Calculated properties

Within PET-OMat-S (machine-learned potential), tetragonal AlNb2 in I4/mmm is found to have a volume of 18 Å3/atom. Within PBEsol+U, tetragonal AgGdMg2 in I4/mmm (under an applied pressure of 4.5 GPa) is found to have a volume of 20 Å3/atom. Within r2SCAN+D3(BJ), trigonal ordered In0.375Ga0.625Se0.625S0.375 in P3m1 (biaxial ε∥ = +0.75%, (0001) plane) is found to have a volume of 25 Å3/atom. orthorhombic Cu2GeHgSe3Te in Amm2 was studied in PET-MAD-S 1.6 (machine-learned potential), where its volume equals 25 Å3/atom. orthorhombic HgLi2S2Se2Si in Ama2 was studied in hybrid DFT (HSE06), where its volume equals 23 Å3/atom. Within r2SCAN+D3(BJ)-ATM, tetragonal AgPdTi8Zn2 in I4/mmm is found to have a volume of 16 Å3/atom. Within DFT-PBEsol, triclinic ordered CoAl0.5In0.5O4 in P-1 (collinear AFM, moments changing sign from one (010) plane to the next) is found to have a volume of 10 Å3/atom. Within r2SCAN+rVV10, triclinic C7H3ClN2O2 in P-1 (biaxial ε∥ = +0.75%, (001) plane) is found to have a volume of 12 Å3/atom. Measurements on unstrained C7H3ClN2O2 (P-1) find a volume of 12.91 Å³/atom (294 K, diffraction). Within PET-MAD-S 1.6 (machine-learned potential), monoclinic Al7CdIr2Sr2 in P2/m is found to have a volume of 21 Å3/atom. hexagonal GaPdSc in P-62m was studied in DFT-PBEsol, where its volume equals 17 Å3/atom. tetragonal AuIr5 in P4/mmm was studied in DFT-PBEsol, where its volume equals 15 Å3/atom. tetragonal Ba2IrO4 in I4/mmm (biaxial ε∥ = -1%, (001) plane) was studied in r2SCAN+SOC, where its volume equals 15 Å3/atom. Within PET-OMat-S (machine-learned potential), monoclinic Hf2O8TaTi in C2/m is found to have a volume of 12 Å3/atom. ilmenite-type zinc metagermanate was studied in SevenNet-0+D3(BJ) (machine-learned potential), where its volume equals 10 Å3/atom. Within MACE-MPA-0 (machine-learned potential), monoclinic Nb2O6Sc in P2_1 is found to have a volume of 12 Å3/atom. Within MACE-MPA-0 (machine-learned potential), KHf2PbO6 in C2/c is found to have a volume of 18 Å3/atom. rhombohedral HfO10VZr3 in R3m was studied in DFT (r2SCAN), where its volume equals 10 Å3/atom. Within hybrid DFT (HSE06), Mg2BeCd3S6 in P3m1 is found to have a volume of 23 Å3/atom. Within hybrid DFT (HSE06), tetragonal ordered Mg0.5Zn0.5PbTe2 in I-4 is found to have a volume of 39 Å3/atom. tetragonal Ge3Mo5 in I4/mcm (uniaxial [001] strain of +0.75%) was studied in PET-OMAD-S (machine-learned potential), where its volume equals 15 Å3/atom. Within DFT (r2SCAN), Lu2NO in R-3m is found to have a volume of 13 Å3/atom. cubic GeO6Sr2V in Fm-3m was studied in DFT (r2SCAN), where its volume equals 11 Å3/atom. Within PET-OMat-S (machine-learned potential), rhombohedral CuNSTi in R-3m is found to have a volume of 13 Å3/atom. Within DFT-PBEsol, MnAl in Pm-3m is found to have a volume of 12 Å3/atom.